Computed values

With DFT-LDA, we obtain for cubic Hf4C (hafnium carbide) in Pm-3m, #221 a min. optical phonon freq. at Γ (imag. as negative) of 93.01 cm⁻¹.
Calculations on orthorhombic ordered Ge0.75Si0.25 in Pmma, #51 with GGA-PBEsol yield a min. optical phonon freq. at Γ (imag. as negative) of 68.37 cm⁻¹.
With MACE-MPA-0 (machine-learned potential), we obtain for Sc2HfRu2 in P-3m1 a volume per atom of 19.7 A^3/atom.
With r²SCAN, we obtain for stannite-type copper manganese tin sulfide (+1.5% biaxial strain in the (110) plane, other dimensions held) a total magnetic moment per atom of 0.62 μB/atom. Experiment gives unstrained Cu2MnSnS4 (I-42m) a saturation moment per atom of 0.5875 μB (in a saturating field, 1.4 K, vibrating-sample magnetometry).
Calculations on rhombohedral TaSi3C4 in R3m, #160 with mBEEF yield an E_f of -0.11 eV atom⁻¹.
With r²SCAN, we obtain for tetragonal hafnium(IV) silicate in I41/amd, #141 (+3% biaxial strain in the (001) plane, other dimensions held) a mean NN distance of 1.734 Å, a smallest first-neighbour distance of hafnium of 2.198 Å and a maximum first-shell bond length around hafnium of 2.262 Å.
With HSE, we obtain for monoclinic ordered Sc0.5In0.25Al0.25N in P2/m, #10 (+2.4% uniaxial strain along [100]) a theoretical VBM–CBM gap of 2.55 eV.
With r²SCAN, we obtain for monoclinic Co2NiSi3P6 in C2, #5 (-2.4% biaxial strain in the (010) plane) a mean density of states in a window of roughly ±0.4 eV centred on E_F of 0.453 states/eV per atom, a strain energy of 8.341 meV/atom and a mean in-plane stress (negative in compression) of -3.438 GPa.
With r2SCAN-L, we obtain for C15 NbCo2 (+1% uniaxial strain along [111]) a mean density of states in a window of roughly ±0.2 eV centred on E_F of 1.606 states/eV per atom, a strain energy of 1.154 meV/atom and a stress along the uniaxial loading direction (positive for tension) of 3.320 GPa.
Calculations on rhombohedral NaScPoTe in R-3m, #166 with GGA-PBEsol yield a volume per atom of 29.2 A^3/atom.
Calculations on tetragonal Cs2SrCdBi2 intermetallic in P-4m2, #115 with SevenNet-l3i5 (machine-learned potential) yield a Hill-averaged shear modulus G_H of 3.51 GPa, a modulus of elasticity (Hill average) of 9.32 GPa, an elastic stiffness coefficient c11 of 17.96 GPa, an elastic stiffness coefficient c12 of 6.08 GPa, an elastic stiffness coefficient c13 of 6.12 GPa and an elastic stiffness coefficient c33 of 10.85 GPa.
With r²SCAN, we obtain for monoclinic Rb2TiBr4I2 in C2/m, #12 (remark: doubtful) a hole eff. mass (directional harmonic avg.) of 1.366 m₀.
Calculations on ZnS in P63mc (+0.5% uniaxial strain along [1-100]) with CAM-B3LYP yield a theoretical smallest direct gap of 5.978 eV. Measurements on unstrained ZnS (β, F-43m) find a band gap of 3.66 eV.
With DFT-LDA, we obtain for TiNbAl6 in Cmmm a mean density of states in a window of roughly ±0.2 eV centred on E_F of 0.316 states/eV per atom.
With MACE-MPA-0 (machine-learned potential), we obtain for rhombohedral Ba2CuAl2 intermetallic in R-3m, #166 an E_f of -0.18 eV atom⁻¹.
With PET-MAD-S 1.6 (machine-learned potential), we obtain for rhombohedral Ga3BP4 in R3m, #160 a Hill-averaged shear modulus G_H of 62.17 GPa, a modulus of elasticity (Hill average) of 152.9 GPa, an elastic stiffness coefficient c11 of 177.4 GPa, an elastic stiffness coefficient c12 of 54.43 GPa, an elastic stiffness coefficient c13 of 41.61 GPa and an elastic stiffness coefficient c33 of 218.9 GPa.